Simulation summary

crystal & space group & case & lab value & functional & volume [A^3/atom] \\
\hline
TiGeO4 & P21 & 4 + 4 superlattice & - & PET-OMat-S (machine-learned potential) & 19 \\
ordered Co3Al0.5Ga0.5 & P4/mmm & (1,1) superlattice & - & DFT (PBEsol) & 11 \\
InGaP2 & P3m1 & 3 + 3 superlattice & - & DFT (PBEsol) & 23 \\
ordered GeAs0.5P0.5 & Aem2 & (4,4) superlattice & - & DFT (PBEsol) & 19 \\
1T-VTe2 & P-3m1 & - & VTe2 (C2/m): volume 24.47 Å³/atom (diffraction) & r²SCAN+D3(BJ) & 26 \\
InAg & Pnma & - & - & HSE06 hybrid DFT & 21 \\
Mg4Hg2S2Te3Se & Cm & - & - & r2SCAN meta-GGA & 29 \\
Sc3PS2 & Immm & - & - & PET-OMat-S (machine-learned potential) & 18 \\
NiB & Cmcm & - & volume 8.02 Å³/atom (diffraction) & PET-OMat-S (machine-learned potential) & 8 \\
ScBaN3 & Pm-3m & - & - & PET-MAD-S 1.6 (machine-learned potential) & 16 \\
PtSr3Ba2 & Immm & - & - & DFT (PBEsol) & 47 \\
AsTe & Fm-3m & - & - & TM & 25 \\
Pt3Ta & P-6m2 & - & Pt3Ta (Pmmn): volume 15.39 Å³/atom (diffraction) & r²SCAN+SOC & 16 \\
CdZnY6N2 & P4/mmm & (1,1) superlattice & - & DFT (PBEsol) & 21 \\
Sn4Ga2ZrHf & Cmme & (2,2) superlattice & - & r2SCAN meta-GGA & 21 \\
L12 Co3V & - & - & Co3V (P6/mmm): volume 11.21 Å³/atom (diffraction) & r2SCAN meta-GGA & 11 \\
AlNb6Sb & Pm-3 & (1,1) superlattice & - & r2SCAN meta-GGA & 18 \\
Sr2Mg4CuAu & C2/m & 2 + 2 superlattice & - & r2SCAN meta-GGA & 26 \\
ordered Mg0.5Zn0.5Se & P-421m & (2,2) superlattice & - & MACE-MPA-0+D3(BJ) (machine-learned potential) & 26 \\
RuTa5 & Cmmm & - & - & r2SCAN meta-GGA & 17 \\
PdPtW & Imm2 & - & - & r2SCAN meta-GGA & 15 \\
LaCaTeSe & P4mm & (2,2) superlattice & - & r2SCAN meta-GGA & 31 \\
Pt2NdSiGe & I4mm & (1,1) superlattice & - & DFT (PBEsol) & 18 \\
Zr2Ge & I4/mcm & - & - & r2SCAN meta-GGA & 20 \\